First-principles data

compound	space group	system	theory	calculated widest gap near the Fermi level [eV]	calculated gap between filled and empty levels [eV]	experiment
Rb2Sn2O3	R-3m, rhombohedral	Ba_Rb defect (site 1 of 2), 1 in every 8 substituted	DFT (PBE)	0.977	0.000	-
YScIn2N4	R-3m, rhombohedral	neutral Y_Sc defect, 32-atom host supercell	LAK	2.578	2.578	-
SiGe	C2/m	under -1% of biaxial strain in the (11-20) plane ({110} on the underlying cubic axes)	DFT (PBE)	0.383	0.383	Si0.5Ge0.5 (alloy, amorphous): optical gap = 1.43 eV (film, hydrogenated a-Si,Ge:H, about 50 at.% Ge, magnetron sputtered, Tauc plot)
Sn4Ge2Se3Te3	P3m1, trigonal	-	DFT (PBE)	0.347	0.347	-
Cs3CuO	P63/mmc	F substituting for O, 1 in 6	DFT (PBEsol)	1.557	0.000	-
Mo2SSe2Te	P3m1, trigonal	-	HSEsol	0.807	0.807	-
HfZrN2Cl2	-	2D form	HSE06@PBE	3.351	3.351	-
SnSi2C3	P3m1	-	WC	0.685	0.685	-
Mg3CdZn2O6	P3m1, trigonal	-	PBE0@PBE	2.712	2.712	-
tetragonal CsPb2Br5	-	Rb_Cs defect, 1 in every 4 substituted	hybrid DFT (HSE06)	4.012	4.012	undoped CsPb2Br5 (tetragonal layered, I4/mcm): optical gap = 3.4 eV (single crystal, UV-vis absorption)
AlPO4 (aluminum phosphate)	I-4, tetragonal	Ga_Al defect, 1 in every 5 substituted	r2SCANh	7.106	7.106	undoped AlPO4 (phase not stated): optical gap = 8.1 eV
Mg2SnSiN4	Pc	neutral N vacancy (site 1 of 4), 32-atom cell	PBE+D3	1.275	0.265	-